Simulation summary

* Sn2Rh3Mg2 (space group R-3m): r2SCAN meta-GGA V_zz at the Mg nucleus -1.36 ×10²¹ V/m², (V_xx − V_yy)/V_zz at the Mg site 0.00, Mg quadrupolar coupling constant C_Q (absolute value) 6.52 MHz, frequency of the uppermost Mg NQR line 1.96 MHz, V_zz at the Sn nucleus 14.4 ×10²¹ V/m², (V_xx − V_yy)/V_zz at the Sn site 0.00
* Cu4ZrSe4 (space group I-42m): r2SCAN meta-GGA average volume per atom 21 Å^3/atom
* Mg3Co2P2 (space group Cmcm): r2SCAN meta-GGA average imaginary part of the interband relative permittivity (800–2500 nm) 20
* TiSmO3Cl (space group C2/m): r2SCAN meta-GGA valence-band separation E_v1 − E_v2 0.02 eV
* C4H14Br2N2O (space group C2/c): r2SCAN+rVV10 average volume per atom 9 Å^3/atom [expt.: volume = 9.75 Å³/atom (295 K, diffraction)]
* TcFr4O5 (space group I4): r2SCAN shifted to the HSE06 gap calculated absorption onset energy minus bandgap 0.04 eV, photon energy at which the direct absorption coefficient reaches 10 μm⁻¹ 2.20 eV, 589 nm absorption coefficient due to k-conserving transitions 2.0 per μm, ideal solar cell efficiency η (thickness L = 0.5 μm, direct absorption) 11.3 %
* Sc3TiRh4 (space group P4/mmm): r2SCAN meta-GGA single-crystal elastic constant C11 218 GPa, single-crystal elastic constant C12 117 GPa, single-crystal elastic constant C13 141 GPa, single-crystal elastic constant C33 169 GPa, single-crystal elastic constant C44 58.4 GPa, single-crystal elastic constant C66 56.2 GPa
* C28H24Co2N6O12 (space group P-1): r2SCAN+rVV10 V_zz at the Co nucleus 2.37 ×10²¹ V/m², (V_xx − V_yy)/V_zz at the Co site 0.57, Co quadrupolar coupling constant C_Q (absolute value) 24.1 MHz, frequency of the uppermost Co NQR line 4.98 MHz
* Sn2PdLa8 (space group C2/m): r2SCAN meta-GGA resistivity × MFP, worst axis 39.8 ×10⁻¹⁶ Ω m²
* Sm2UO6 (space group Immm): r2SCAN meta-GGA (remark: 4f levels left out) energy above the convex hull 0.0 meV per atom, calculated density 8.91 g/cc
* Sm3Si2O8Cl (space group Pnma): r2SCAN meta-GGA average volume per atom 14 Å^3/atom [expt.: volume = 14.14 Å³/atom (diffraction)]
* Ta3MoMn2 (space group P4/mmm): r2SCAN meta-GGA minimum Ta–Mn interatomic distance 2.66 Å, minimum Ta–Mo interatomic distance 2.74 Å
* ZrBaCl6 (space group C2/c): r2SCAN+rVV10 calculated direct gap E_g^dir 3.82 eV
* FeNaK2O3 (space group Cmme): r2SCAN+U maximum spin moment within an atomic sphere 3.66 Bohr magnetons
* IrRuFeTi (space group F-43m): r2SCAN meta-GGA (remark: metallic, and in good metals electrons carry most of the heat) bulk-to-shear modulus ratio 2.01, longitudinal elastic wave velocity (v_l) 5.84 km s⁻¹, shear-wave speed c_s 3.19 km s⁻¹, Debye velocity 3.56 km s⁻¹, characteristic Debye temperature Θ 440 K, κ_min 1.2 W m-1 K-1
* Ba2NiCuN (space group P4/mmm): r2SCAN meta-GGA average imaginary part of the interband relative permittivity (800–2500 nm) 17